Simulation summary

Task: estimate the r2SCAN + SOC result for RbLi2IBr2 (P21/m).
Answer: valence-band spin splitting Δ<sub>v</sub> 0.00 meV, valence-band spin-splitting strength α<sub>v</sub> 0.00 eV Å, spin splitting Δ<sub>CB</sub> 0.00 meV and spin-splitting parameter α of the conduction band 0.00 eV Å

Task: estimate the r2SCAN+U result for Bi2ZnMnO6 (P4mm).
Answer: volume per atom 12.8 Å³ per atom

Q: What does r2SCAN+U give for Na<sub>2</sub>Np<sub>2</sub>O<sub>7</sub> (C2/m)?
A: The number of electrons in occupied 6d states per Np atom is 1.7, the VBM-referenced center of mass of the occupied Np 6d partial DOS is -3.52 eV, the number of electrons in occupied 5f states per Np atom is 3.6, the VBM-referenced center of mass of the occupied Np 5f partial DOS is -1.60 eV, the number of electrons in occupied 2p states per O atom is 4.5 and the VBM-referenced center of mass of the occupied O 2p partial DOS is -2.50 eV.

Task: estimate the r2SCAN shifted to the HSE06 gap result for Sr<sub>2</sub>GaRuO<sub>6</sub> (C2/m).
Answer: refractive index in the long-wavelength limit 2.35, high-frequency dielectric constant 5.51, refractive index at a wavelength of 589 nm 2.54, optical birefringence (λ → ∞) 0.035, optical birefringence at 589 nm 0.072 and direct absorption onset at α = 1 μm⁻¹ 2.79 eV

Task: estimate the r2SCAN+U shifted to the HSE06 gap result for CoP<sub>2</sub>O<sub>6</sub> (C2/c).
Answer: refractive index in the long-wavelength limit 1.66, high-frequency dielectric constant 2.76, refractive index at a wavelength of 589 nm 1.67, optical birefringence (λ → ∞) 0.042, optical birefringence at 589 nm 0.044 and constringence 69

Task: estimate the HSE result for Sr3Er2UAs6 (C2/m) (remark: 4f levels left out).
Answer: calculated direct gap E<sub>g</sub>^dir 1.38 eV, bandgap calculated with spin–orbit coupling (SOC) 1.19 eV and calculated minimum vertical band gap in the presence of SOC 1.22 eV

Task: estimate the r²SCAN result for La<sub>3</sub>Zn<sub>3</sub>Ga<sub>2</sub> (Cmcm).
Answer: reflectance at a wavelength of 450 nm 58 %, reflectance at a wavelength of 550 nm 59 %, reflectance at a wavelength of 633 nm 57 % and reflectance at a wavelength of 650 nm 57 %

Q: What does r2SCAN+rVV10 shifted to the HSE06 gap give for Cs2NbOCl5 (I4mm)?
A: The refractive index in the long-wavelength limit is 1.81, the high-frequency dielectric constant is 3.28, the refractive index at a wavelength of 589 nm is 1.86, the optical birefringence (λ → ∞) is 0.030, the optical birefringence at 589 nm is 0.050 and the constringence is 23.

Q: What does r2SCAN+rVV10 give for Ba<sub>4</sub>SnTe<sub>5</sub> (I4)?
A: The density of states effective mass for electrons is 0.86 m₀, the conduction-band effective DOS at 300 K is 2e+19 cm⁻³, the energy separation between the two lowest conduction bands is 0.33 eV, the hole effective mass m<sub>h</sub>* is 1.8 m₀, the valence band DOS mass is 5.3 m₀ and the N<sub>V</sub> (300 K) is 3e+20 cm⁻³.

Task: estimate the r²SCAN result for NaPa<sub>2</sub>WO<sub>8</sub> (Cmmm).
Answer: saturation magnetisation μ_0M_s 0.069 T

Task: estimate the r²SCAN result for ordered Ba<sub>0.5</sub>Sr<sub>1.5</sub>Mg (P4mm) (remark: metallic, and in good metals electrons carry most of the heat).
Answer: B/G 1.50, longitudinal speed of sound 3.24 km/s, transverse sound velocity 1.92 km/s, mean sound velocity v<sub>m</sub> 2.13 km/s, Debye temperature T<sub>D</sub> 178 K and theoretical minimum κ<sub>L</sub> 0.31 W/m·K

Q: What does r²SCAN give for BaAu2Al2 (C2/c)?
A: The number of electrons in occupied 5p states per Ba atom is 6.0, the Ba 5p-band center vs. E<sub>F</sub> (occupied states) is -14.03 eV, the number of electrons in occupied 5d states per Au atom is 9.6, the Au 5d-band center vs. E<sub>F</sub> (occupied states) is -5.27 eV, the number of electrons in occupied 3p states per Al atom is 2.6 and the Al 3p-band center vs. E<sub>F</sub> (occupied states) is -3.03 eV.

Q: What does r²SCAN give for Ca(BF4)F (C2/c)?
A: The m<sub>h</sub>* along [101] is 5.8 m₀.

Task: estimate the HSE result for KTc(SO<sub>4</sub>)<sub>2</sub> (R-3).
Answer: calculated direct gap E<sub>g</sub>^dir 2.38 eV

Task: estimate the r²SCAN result for Au7In2SnSb2 (C2/m).
Answer: 400–700 nm absorption cross section per volume of a sphere in water in the small-particle limit 15 μm²/μm³ and 700–1350 nm absorption cross section per volume of a sphere in water in the small-particle limit 2.9 μm²/μm³

Task: estimate the r²SCAN result for BaIn (Cmcm).
Answer: spectral position of the reflectivity minimum 650 nm and reflectance R(λ<sub>dip</sub>) 50 %

Task: estimate the r²SCAN result for Ti<sub>3</sub>Mo<sub>2</sub>Ir (Cmmm).
Answer: elastic stiffness C11 271 GPa, elastic stiffness C12 180 GPa, elastic stiffness C13 155 GPa, elastic stiffness C22 291 GPa, elastic stiffness C23 150 GPa and elastic stiffness C33 313 GPa

Task: estimate the r2SCAN+U result for α-Fe<sub>2</sub>SiO<sub>4</sub>.
Answer: average QTAIM atomic volume of Fe 10.1 Å³, average QTAIM atomic volume of Si 2.8 Å³ and average QTAIM atomic volume of O 13.6 Å³

Task: estimate the r²SCAN result for Sr<sub>12</sub>Sn<sub>4</sub>N<sub>3</sub> (P4/mmm).
Answer: bandgap calculated with spin–orbit coupling (SOC) 0.00 eV

Q: What does r2SCAN+rVV10 give for K2HfBr6 (Fm-3m)?
A: The effective mass of electrons is 1.60 m₀.

Q: What does r²SCAN give for Cr<sub>2</sub>Mn<sub>21</sub>C<sub>6</sub> (P1)?
A: The net magnetic moment μ is 0.11 μB per atom.

Task: estimate the r2SCAN+rVV10 result for MnAlTe<sub>4</sub> (P2/m).
Answer: net magnetic moment μ 0.00 μB per atom

Q: What does r²SCAN give for BaCu<sub>9</sub>Ge<sub>4</sub> (I4/mcm)?
A: The volume per atom is 14.7 Å³ per atom.
Measurements on BaCu9Ge4 (I4/mcm) find a volume of 14.91 Å³/atom (diffraction).

Task: estimate the r²SCAN result for LiCa<sub>3</sub>Si<sub>2</sub>N<sub>5</sub> (C2/c).
Answer: elastic stiffness C46 6.8 GPa

Q: What does r2SCAN shifted to the HSE06 gap give for YGaF<sub>6</sub> (Fm-3m)?
A: The direct absorption onset at α = 10 μm⁻¹ is 10.02 eV, the direct absorption coefficient at 589 nm is 0.00 per μm and the maximum theoretical PV efficiency for a 0.5-micrometer-thick absorber (direct absorption only) is 0.0 %.

Task: estimate the r2SCAN+rVV10 shifted to the HSE06 gap result for C<sub>16</sub>H<sub>6</sub>N<sub>4</sub>O<sub>4</sub> (P2<sub>1</sub>).
Answer: calculated offset of the absorption onset above the band gap 0.15 eV, direct absorption onset at α = 10 μm⁻¹ 2.25 eV and maximum theoretical PV efficiency for a 0.5-micrometer-thick absorber (direct absorption only) 14.3 %

Task: estimate the r²SCAN result for NaCrHfS<sub>4</sub> (P2/m).
Answer: density of states effective mass for electrons 2.9 m₀, conduction-band effective DOS at 300 K 1.2e+20 cm⁻³, gap to the next-higher conduction band in the same spin channel 0.00 eV, hole effective mass m<sub>h</sub>* 0.86 m₀, valence band DOS mass 1.9 m₀ and N<sub>V</sub> (300 K) 6.4e+19 cm⁻³

Task: estimate the r²SCAN result for MoMn<sub>4</sub>Ir (F-43m) (remark: metallic, and in good metals electrons carry most of the heat).
Answer: B/G 1.64, longitudinal speed of sound 5.36 km/s, transverse sound velocity 3.11 km/s, mean sound velocity v<sub>m</sub> 3.45 km/s, Debye temperature T<sub>D</sub> 440 K and theoretical minimum κ<sub>L</sub> 1.2 W/m·K

Q: What does r2SCAN+rVV10 give for PdSe6I2 (P-1)?
A: The formation energy is -0.11 eV atom⁻¹.

Task: estimate the r²SCAN result for Mg6MnSe8 (Fm-3m).
Answer: distance to the convex hull 29 meV per atom, E<sub>coh</sub> per atom 3.53 eV atom⁻¹ and theoretical density 4.32 g/cm³

Task: estimate the r²SCAN result for Ag<sub>3</sub>ZnF<sub>6</sub> (P2<sub>1</sub>/c).
Answer: distance to the convex hull 15 meV per atom, E<sub>coh</sub> per atom 3.17 eV atom⁻¹ and theoretical density 6.16 g/cm³

Q: What does r²SCAN give for MnTiN2 (I41/amd) (remark: metallic, and in good metals electrons carry most of the heat)?
A: The B/G is 1.56, the longitudinal speed of sound is 8.45 km/s, the transverse sound velocity is 4.97 km/s, the mean sound velocity v<sub>m</sub> is 5.51 km/s, the Debye temperature T<sub>D</sub> is 773 K and the theoretical minimum κ<sub>L</sub> is 2.3 W/m·K.